Simulation summary

AM05 gives lithium chromate(V) (Li3CrO4) in #31 a maximum spin magnetic moment on a single atom of 0.852 μB.
WC predicts that CdAlCrS4 in #74 has a maximum spin magnetic moment on a single atom of 2.798 μB and a hole effective mass (harmonic mean over directions) of 0.986 m₀.
GGA-PBE gives double perovskite strontium nickel tungstate in #87 (remark: doubtful) a maximum spin magnetic moment on a single atom of 1.575 μB. In experiments on it, the ordered moment is 1.9 μB (tetragonal B-site ordered double perovskite, for Ni, 1.5 K, neutron powder diffraction).
GGA-PBEsol predicts that the (010) surface of MnCoP in #62 (5.1 Å thick film) has a maximum spin magnetic moment on a single atom of 3.112 μB.
GGA-PBEsol gives nitrogen substituting for oxygen in 2H-copper gallium oxide (1/16 substitution) a maximum spin magnetic moment on a single atom of 0.133 μB.
GGA-PBEsol predicts that zincochromite (zinc chromite) (remark: not the ground state) has a maximum spin magnetic moment on a single atom of 2.830 μB.
vdW-DF-C09 predicts that cesium substituting for barium in Ba2NaOsO6 in #225 (1/8 substitution) has a maximum spin magnetic moment on a single atom of 0.000 μB.
DFT-LDA predicts that a freestanding sheet of VCoCr2Cl12 has a maximum spin magnetic moment on a single atom of 2.661 μB.
GGA-PBEsol predicts that mercury substituting for aluminum (site 3 of 4) in GaAl2N3 in #156 (1/16 substitution) has a maximum spin magnetic moment on a single atom of 0.191 μB.
MS2 predicts that Li2MnO2F in #9 has a maximum spin magnetic moment on a single atom of 3.644 μB.
PBE+D3(BJ) gives a freestanding sheet of NiClBr in #160 (number of layers: 2) a maximum spin magnetic moment on a single atom of 1.442 μB.
GGA-PBEsol predicts that the (11-20) surface of K4PtNi in #166 (10.7 Å thick film) (remark: doubtful: the smearing may have much effect on the result) has a maximum spin magnetic moment on a single atom of 0.340 μB and a spin polarization near EF of -51.60 %.